Computed values

Task: estimate the DFT (PBE) result for Sr2BiNbO6 (P4/mmm).
Answer: average volume per atom 15.6 A^3/atom

Q: What does DFT (PBE) give for Re2CoSi (F-43m) (remark: doubtful: the cell is unstable against strain in DFT)?
A: The elastic modulus C11 is 258.3 GPa, the elastic modulus C12 is 278.2 GPa and the elastic modulus C44 is 81.78 GPa.

Q: What does PW91 give for WP (Fm-3m)?
A: The density of states within about 0.2 eV of the Fermi energy is 1.121 states/eV per atom, the mean Fermi speed is 4.952 10⁵ m/s and the total energy with respect to the WC structure type is 798.7 meV atom⁻¹.

Q: What does GLLB-SC give for HfSnS4 (P-3m1) (pressurized to 0.5 GPa)?
A: The m_h* (harmonic average over directions) is 0.749 m_0.

Q: What does DFT (PBE) give for TaRu2Al (P4/mmm) (sheared by +1.5% between the [100] and [001] axes)?
A: The density of states within about 0.2 eV of the Fermi energy is 0.235 states/eV per atom and the mean Fermi speed is 4.596 10⁵ m/s.

Q: What does PBE+D3(BJ) give for ZrPtS4 (P2/m) (-4.5% strain applied along the [010] axis) (remark: doubtful)?
A: The m_h* (harmonic average over directions) is 0.884 m_0.

Q: What does DFT (PBE) give for LiCdF3 (Pm-3m)?
A: The compression modulus is 87 GPa.

Q: What does r2SCAN meta-GGA give for HfTiO4 (Pc)?
A: The calculated E_g is 3.61 eV.
Measurements on HfTiO4 (orthorhombic, Pbcn) find an optical gap of 3.42 eV (film, annealed, indirect allowed transition, XPS Hf:Ti 0.38:0.62, optical absorption).

Q: What does DFT (PBEsol) give for wurtzite CdTe (+1.6% equibiaxial strain in (0001), other strain components zero)?
A: The lowest optical-branch frequency at the BZ center (negative for an imaginary mode) is 29.53 cm-1.

Q: What does HSE06@PBE give for ZrHf3O8 (C222)?
A: The calculated E_g is 6.17 eV.

Task: estimate the DFT (PBEsol) result for Hg8STe7 (Pmmm).
Answer: crystal density 9.961 g/cm3, average nearest-neighbor distance 2.909 Å, lattice parameter a 4.194 Å, b-axis lattice constant 8.405 Å, cell length c 11.96 Å and mean Hg-site bond distance (CN = 6) 2.977 Å

Task: estimate the DFT (PBEsol) result for a two-dimensional crystal of Ta3SeS5.
Answer: average nearest-neighbor distance 2.468 Å, geometric thickness (center to center of the outermost atoms) 3.229 Å, lattice parameter a 5.796 Å and mean Ta-site bond distance (CN = 6) 2.480 Å

Task: estimate the HSE06 hybrid DFT result for GaAl3N4 (Cc).
Answer: calculated E_g 4.93 eV
Measurements on Al0.75Ga0.25N (alloy, wurtzite, P63mc) find a band gap of 5.25 eV (film, 300 K, deep-UV photoluminescence).

Q: What does AM05 give for rock-salt ScN (Fm-3m)?
A: The compression modulus is 212 GPa.
In the lab, ScN (Fm-3m) shows a bulk modulus of 221 GPa (powder, synchrotron XRD in a diamond anvil cell to 53.9 GPa).

Task: estimate the DFT (PBEsol) result for Heusler Ni2VSn (Fm-3m) (remark: doubtful).
Answer: magnetic moment per atom 0.00 μ_B/atom

Q: What does DFT (PBEsol) give for Pt4Ni4Ge3Sn5 (Pm)?
A: The average volume per atom is 17.2 A^3/atom.